compound, symmetry, case, measured, functional, remark, result
Sn, Pm-3m, -, "Sn (white tin (tetragonal), I41/amd): density = 7.31 g/cm³", PBEsol, -, D_calc 7.111 g cm⁻³; avg. NN distance rNN 3.026 Å; length of lattice vector a 3.026 Å; mean distance d_avg of the 6 nearest atoms from the Sn site 3.026 Å
Mo3WS7Se, P3m1, +2% biaxial strain in the (0001) plane, -, PBE+D3(BJ), doubtful: the gap is so narrow that the bands may be inverted, directionally averaged hole effective mass (harmonic mean) 0.786 m0
AlInPAs, Pmm2, -1% uniaxial strain along [100], -, MS2, -, electron effective mass 0.30 m0
NiPtFeMn, Pmmm, -, -, WC, -, "near-Fermi-level density of states (DOS, window half-width ≈ 0.2 eV) 1.136 states/eV per atom; spin polarisation in the vicinity of the Fermi level -33.92 %; highest spin moment of any atom 3.259 Bohr magnetons"
ordered AlSe0.5S0.5, P-6m2, -, -, LDA, -, V/N 22 A^3/atom
filled skutterudite LaOs4P12, Im-3, -, -, SCAN, doubtful, "near-Fermi-level density of states (DOS, window half-width ≈ 0.4 eV) 0.221 states/eV per atom"
bcc V, -, -, -, rSCAN, -, "near-Fermi-level density of states (DOS, window half-width ≈ 0.2 eV) 1.650 states/eV per atom; mean magnitude of the group velocity on the Fermi surface 4.115 10⁵ m/s"
BiAgO2, C2/m, +1.2% uniaxial strain along [001], -, LDA, -, E_strained − E_unstrained 0.583 meV atom⁻¹; uniaxial stress (tension positive) 0.908 GPa
PtNi3Si4, R3, -, -, PBE, -, "near-Fermi-level density of states (DOS, window half-width ≈ 0.2 eV) 0.389 states/eV per atom"
AlY3O6, R3, -, -, PBEsol, -, V/N 12 A^3/atom
Hf2Ti3B2C3, Cm, -, -, PET-OMat-S (machine-learned potential), -, V/N 12 A^3/atom
orthorhombic SnSrO3, Pnma, -, -, PBE+D3, -, directionally averaged hole effective mass (harmonic mean) 2.215 m0
CrNbTiN3, P-3m1, P-3m1 order with 33% unlike pairs, -, PBEsol, -, V/N 9 A^3/atom
MnSnBi, Fmmm, -, -, LDA, -, longitudinal wave velocity of the polycrystalline aggregate 3.175 km s⁻¹; transverse elastic wave velocity in the polycrystal 1.715 km s⁻¹; Debye temperature (elastic) 206.6 K
NiMo2, Fm-3m, at 3 GPa, -, revPBE, -, "near-Fermi-level density of states (DOS, window half-width ≈ 0.2 eV) 1.222 states/eV per atom; mean magnitude of the group velocity on the Fermi surface 3.639 10⁵ m/s"
Cu3Pt, Pmmm, -, -, MS2, -, "near-Fermi-level density of states (DOS, window half-width ≈ 0.2 eV) 0.365 states/eV per atom; mean magnitude of the group velocity on the Fermi surface 6.836 10⁵ m/s"
Ni7Co2Fe2Mn, Pmmm, -2% biaxial strain in the (001) plane, -, MEAM (force field), -, V/N 11 A^3/atom
ordered Ge0.125Si0.875C, Pm, on the lattice of SnSi7C8, -, PBEsol, -, electron effective mass 0.32 m0
zinc-blende AlP, F-43m, -, "microindentation hardness = 5.5 GPa, Debye temperature = 687 K (300 K)", GFN1-xTB (tight binding), -, estimated Vickers hardness (empirical correlation) 5.720 GPa; longitudinal wave velocity of the polycrystalline aggregate 7.317 km s⁻¹; transverse elastic wave velocity in the polycrystal 4.114 km s⁻¹; Debye temperature (elastic) 490.1 K
PbTi2SnO6, P4/mmm, -, -, PBEsol, -, lowest optical phonon frequency at Γ (imaginary shown as negative) -172.2 1/cm
W2Co2CS, Pmn21, -, -, PBE, -, length of lattice vector a 3.914 Å; unit-cell edge length b 5.239 Å; c lattice constant 6.769 Å; D_calc 12.67 g cm⁻³; avg. NN distance rNN 2.031 Å
GaAlNAs, Cm, -, -, PET-OMat-S (machine-learned potential), -, E_f -0.3 eV/atom
GeS, -, "sheet, on the lattice of SnS", -, HSE06@PBE, -, calculated smallest valence-to-conduction band gap at the same k-point 2.173 eV
Au2AgSn, P-6m2, "+1.6% biaxial strain in the (0001) plane, other dimensions held", -, r2SCAN+rVV10, -, "near-Fermi-level density of states (DOS, window half-width ≈ 0.2 eV) 0.510 states/eV per atom; mean magnitude of the group velocity on the Fermi surface 7.581 10⁵ m/s"
Al2LuLaO6, R32, -, -, HSE06@PBE, -, calculated smallest valence-to-conduction band gap at the same k-point 7.054 eV
SiC, Cm, +0.8% uniaxial strain along [010], unstrained SiC (R3m): volume = 10.35 Å³/atom (diffraction), GFN1-xTB (tight binding), -, V/N 12 A^3/atom
TiHfC, R3m, +1% biaxial strain in the (10-10) plane, -, PBE, -, V/N 15 A^3/atom
NbSe2, -, 2D form, -, PET-OMat-S (machine-learned potential), -, lowest optical phonon frequency at Γ (imaginary shown as negative) 124.0 1/cm
AlLaO3, Imma, +3.38% shear strain between [100] and [010], -, PBEsol, without LO-TO splitting, highest optical phonon frequency at Γ 752 1/cm
Zn5Hg2CdS8, Pm, -, -, RPBE, -, calculated smallest valence-to-conduction band gap at the same k-point 1.273 eV
GdOBr, P4/nmm, -, -, SevenNet-l3i5+D3(BJ) (machine-learned potential), -, lowest optical phonon frequency at Γ (imaginary shown as negative) 71.25 1/cm
CoBr2, -, 2D form, -, LDA, -, E_vac − EF 5.7 eV